Simulation summary

| crystal | symmetry | case | theory | remark | result | experiment |
|---|---|---|---|---|---|---|
| KAsSe2 | Cc | on the r2SCAN+rVV10 structure | G0W0 from r2SCAN | - | computed energy band gap 2.9 eV | - |
| orthorhombic Al2W3O12 | - | - | PBE0 | the highest polar mode's | ν_TO(Γ) 1075 cm^-1 | - |
| zincospiroffite (Zn2Te3O8) | - | - | r2SCAN+D3 | - | electronic part of the relative permittivity (ε_el) 4.13 | - |
| InCl3 | C2/m | - | revTPSS | - | computed energy band gap 4.1 eV | - |
| Cs2AgInCl6 double perovskite | - | - | B3LYP | - | computed E_g^dir 2.78 eV | - |
| L21 Ni2TiGa | - | - | r2SCAN+rVV10 | - | atomic volume 12 Å³ per atom | volume = 12.71 Å³/atom (diffraction) |
| Nb2CAs MAX phase | - | - | LAK | - | lattice parameter a 3.366 Å; c-axis lattice parameter 12.003 Å | a = 3.324 Å (powder, X-ray diffraction) |
| BaCuTeF | P4/nmm | - | PBE0 | - | computed E_g^dir 2.67 eV | band gap = 2.3 eV (P4/nmm, 298 K, bulk) |